First-principles data

strontium orthoplumbate (Pbam) by r2SCAN => mean linear thermal expansion at 300 K in the full quasi-harmonic approximation by r2SCAN 12.0 10⁻⁶/K, share of the positive part of the expansion at 300 K that modes with a negative Grüneisen parameter cancel, by r2SCAN 0.00 %
calcium pyroniobate (P2_1) by r2SCAN => mean linear thermal expansion at 300 K in the full quasi-harmonic approximation by r2SCAN 10.9 10⁻⁶/K, share of the positive part of the expansion at 300 K that modes with a negative Grüneisen parameter cancel, by r2SCAN 0.00 %
Co6Sn2B (Fm-3m) by r2SCAN => mean linear thermal expansion at 300 K in the full quasi-harmonic approximation by r2SCAN 18.2 10⁻⁶/K, share of the positive part of the expansion at 300 K that modes with a negative Grüneisen parameter cancel, by r2SCAN 0.00 %
CaCo2Si2 (I4/mmm) by r2SCAN => mean linear thermal expansion at 300 K in the full quasi-harmonic approximation by r2SCAN 10.5 10⁻⁶/K, share of the positive part of the expansion at 300 K that modes with a negative Grüneisen parameter cancel, by r2SCAN 0.00 %
Th3P4-type La3Te4 by r2SCAN => mean linear thermal expansion at 300 K in the full quasi-harmonic approximation by r2SCAN 20.1 10⁻⁶/K, share of the positive part of the expansion at 300 K that modes with a negative Grüneisen parameter cancel, by r2SCAN 0.00 %
hafnon (hafnium orthosilicate) by r2SCAN => mean linear thermal expansion at 300 K in the full quasi-harmonic approximation by r2SCAN 2.9 10⁻⁶/K, share of the positive part of the expansion at 300 K that modes with a negative Grüneisen parameter cancel, by r2SCAN 14 %, lowest thermal expansion in any direction at 300 K by r2SCAN 2.1 10⁻⁶/K, highest thermal expansion in any direction at 300 K by r2SCAN 4.3 10⁻⁶/K; vs experiment: linear thermal expansion coefficient 2.77 10⁻⁶/K (polycrystal, 298 K, high-temperature XRD)
wurtzite-derived beryllium silicon nitride by r2SCAN => mean linear thermal expansion at 300 K in the full quasi-harmonic approximation by r2SCAN 3.5 10⁻⁶/K, share of the positive part of the expansion at 300 K that modes with a negative Grüneisen parameter cancel, by r2SCAN 0.00 %